Computed values

tetragonal Pb<sub>3</sub>Sr<sub>2</sub> in P4/mbm, (100)-oriented surface, d<sub>slab</sub> = 8.4 Å
functional: PBE
work function Φ: 3.27 eV

rhombohedral C<sub>2</sub>TiW in R-3m, (10-10)-oriented surface, d<sub>slab</sub> = 4.4 Å
functional: PBE
work function Φ: 4.51 eV

monoclinic NbS<sub>4</sub>W in Pm, 2D sheet, 1-layer
functional: LDA
work function Φ: 6.14 eV

tetragonal Ag<sub>2</sub>CoSn in P4/nmm, (100)-oriented surface, d<sub>slab</sub> = 4.1 Å
functional: PBE
work function Φ: 4.25 eV

nickel monosilicide, film with its surfaces parallel to the (100) planes, ~10 Å thick, outermost Si replaced by Ge
functional: revPBE
work function Φ: 4.55 eV

tetragonal platinum dialuminide in I4/mcm, (100)-oriented surface, d<sub>slab</sub> = 9.1 Å
functional: PBEsol
work function Φ: 4.36 eV

tetragonal CrMo<sub>2</sub> in I4/mmm, (110)-oriented surface, d<sub>slab</sub> = 6.5 Å
functional: r2SCAN
remark: doubtful
work function Φ: 4.73 eV

orthorhombic TaW<sub>2</sub> in Fmmm, (001)-oriented surface, d<sub>slab</sub> = 6.8 Å
functional: PBE
work function Φ: 4.54 eV

orthorhombic PtSi<sub>2</sub>Ti in Pmc2<sub>1</sub>, (010)-oriented surface, d<sub>slab</sub> = 9.4 Å
functional: PBE
work function Φ: 4.76 eV

monoclinic CoCu in C2/m, (100)-oriented surface, d<sub>slab</sub> = 14.4 Å
functional: PBE
work function Φ: 4.88 eV

WRuO4, (010) film, about 14 Å thick ({110} on the underlying tetragonal axes), with Se for the outermost O
functional: PBE
work function Φ: 4.67 eV

Mo<sub>2</sub>SSe<sub>2</sub>Te, 2D sheet
functional: r2SCAN
work function Φ: 5.14 eV

HfNbSe<sub>4</sub>, Br<sub>Se</sub> defect (next to 1 Hf and 2 Nb) in a sheet, doped with 12.5% bromine
functional: PBEsol
remark: doubtful: the cells may differ in a second way, such as a distortion that only some of them made, so their differences needn't come from the stated change
work function Φ: 5.21 eV

Ge<sub>2</sub>S<sub>4</sub>SeSn<sub>2</sub>Te<sub>3</sub>, 2D sheet
functional: PBEsol
remark: doubtful
work function Φ: 5.35 eV

cobalt disilicide, film with its surfaces parallel to the (111) planes, ~9 Å thick, outermost Si replaced by Cu
functional: PBE
work function Φ: 4.34 eV

TiP-type zirconium monoarsenide, (11-20)-oriented surface, d<sub>slab</sub> = 3.8 Å
functional: PBEsol
work function Φ: 4.62 eV

cubic aluminum in Fm-3m, (111)-oriented surface, d<sub>slab</sub> = 9.3 Å
functional: r2SCAN
work function Φ: 4.05 eV
expt.: work function 4.24 eV (fcc, (111) face)

tetragonal YC2 in I4/mmm, (100) surface, 5.4 Å film
functional: LDA
work function Φ: 3.63 eV

vaesite (nickel disulfide), (001)-oriented surface, d<sub>slab</sub> = 11.0 Å
functional: PBEsol
work function Φ: 4.99 eV

bismuth, film with its surfaces parallel to the (11-20) planes, approximately 9 Å thick
functional: PBE
work function Φ: 4.07 eV

NiP<sub>3</sub>Si<sub>2</sub>, film with its surfaces parallel to the (010) planes, ca. 11 Å thick, in the ordered crystal's own setting, outermost P sites occupied by Sb
functional: r2SCAN
work function Φ: 4.65 eV

monoclinic Al<sub>3</sub>CuHf<sub>2</sub> in Cm, (010)-oriented surface, d<sub>slab</sub> = 8.6 Å
functional: PBEsol
work function Φ: 4.40 eV

rhombohedral GaInN<sub>2</sub> in R-3m, (11-20)-oriented surface, d<sub>slab</sub> = 7.9 Å
functional: PBE
work function Φ: 4.53 eV

L12 Fe3Pd in Pm-3m, (111) surface, 8.6 Å film
functional: PBE
work function Φ: 4.68 eV

orthorhombic Ge<sub>2</sub>HfSi<sub>2</sub>Ti in F222, (110)-oriented surface, d<sub>slab</sub> = 8.6 Å
functional: PBEsol
work function Φ: 4.15 eV

monoclinic CN<sub>2</sub>Ti<sub>3</sub> in C2/m, (100)-oriented surface, d<sub>slab</sub> = 4.5 Å
functional: PBEsol
work function Φ: 3.86 eV

tetragonal CHfNZr in P4/mmm, (110)-oriented surface, d<sub>slab</sub> = 6.9 Å
functional: PBE
work function Φ: 2.90 eV

orthorhombic Si<sub>2</sub>TiZr in Pmn2<sub>1</sub>, (100)-oriented surface, d<sub>slab</sub> = 7.4 Å
functional: r2SCAN
work function Φ: 3.71 eV

CaSr<sub>3</sub>, film with its surfaces parallel to the (111) planes, approximately 14 Å thick
functional: PBE
work function Φ: 2.63 eV

hexagonal tungsten mononitride in P-6m2, (11-20)-oriented surface, d<sub>slab</sub> = 5.7 Å
functional: PBE
work function Φ: 4.46 eV
expt.: WN (phase not stated): work function 5 eV

monoclinic C<sub>5</sub>Hf<sub>4</sub>Zr in C2/m, (100)-oriented surface, d<sub>slab</sub> = 9.4 Å
functional: r2SCAN
work function Φ: 3.80 eV

InC in P63/mmc, (0001) surface, 5.0 Å film
functional: PBEsol
work function Φ: 4.51 eV